Crystal  Symmetry  Functional  Remark  Energy of formation [eV per atom]  lab value
SnSr₂P₂  Immm  hybrid DFT (HSE06)  doubtful: it includes the strain energy of another functional's geometry  -0.80  -
strontium yttrium ruthenate  C2/m  DFT (PBEsol)  -  -2.56  -
BiAt₃  R3̄  r2SCAN+D3(BJ)  -  -0.66  -
YNaTlCsCl₆  F4̄3m  DFT (LDA)  -  -2.07  -
Sn₄CoAuPd₂  P3̄m1  LAK  doubtful: it includes the strain energy of another functional's geometry  -0.03  -
delta-AuSn  P6₃/mmc  DFT (LDA)  doubtful: it includes the strain energy of another functional's geometry  -0.21  formation enthalpy -30.8 kJ/mol (solution calorimetry)
Ti₂MgHfSb₂  I4mm  revTPSS  doubtful: it includes the strain energy of another functional's geometry  -0.45  -
CuGeP2  Ama2  SevenNet-0 (machine-learned potential)  -  0.03  -